We ran HSE on the PbGeTeO6 (11-20) surface [P312] (7.7 Å thick film) and found that its theoretical band gap is 3.98 eV.
We ran HSE on Hf2FePtSb2 [I-42d] and found that its theoretical band gap is 1.66 eV.
We ran DFT-LDA on a two-dimensional structure of CdI2-type cobalt(II) bromide (1-layer) and found that its theoretical band gap is 0.00 eV. In the lab, CoBr2 (P-3m1) shows a band gap of 3.0 eV (film, 1 layer, scanning tunnelling spectroscopy).
We ran HSE03 on TiPd3Zn2 [P4/mmm] and found that its theoretical band gap is 0.00 eV.
When Ga4N2PAs [Cm] is calculated with HSE, the theoretical band gap is 0.00 eV.
We ran HSE on a (010)-oriented slab of IrRhAl4 (around 7 Å in thickness, indices relative to the ordered structure's axes, outermost Al exchanged for Pt) and found that its theoretical band gap is 0.00 eV.
We ran HSE on the (10-10) surface of IrNi5 [P-62m] (15.0 Å film) and found that its theoretical band gap is 0.00 eV.
We ran PBEsol+DMFT on V3SiGe5 [C2] and found that its theoretical band gap is 0.00 eV.
When the (001) surface of Ba5Sb4 [Cmce] (18.0 Å film) is calculated with sX-LDA, the theoretical band gap is 0.77 eV.
When a (100) film of MgRuGa (about 10 Å thick (on the ordered crystal's own axes)) is calculated with HSE, the theoretical band gap is 0.00 eV.
We ran HSE12s on the MnGa12 (001) surface [Im-3] (3.7 Å thick film) and found that its theoretical band gap is 0.00 eV.
We ran SCAN+rVV10 on LaNbO4 [Cmc21] and found that its theoretical band gap is 3.50 eV. Experiment gives LaNbO4 (C2/c) an optical gap of 4.35 eV (from a fit that allows for excitons, at an unstated temperature, by diffuse reflectance, on a powder).
We ran GGA-PBEsol on the (010) surface of VW2GeSi5 [Fmm2] (13.6 Å film) and found that its theoretical band gap is 0.00 eV.
We ran HSEsol on Sc4AsP2Se [P4/mmm] and found that its theoretical band gap is 0.00 eV.
When the MgPd4Sn2 (0001) surface [R-3m] (14.5 Å thick film) is calculated with HISS, the theoretical band gap is 0.00 eV.
When CuGaOS [P21/c] is calculated with HSE, the theoretical band gap is 1.16 eV.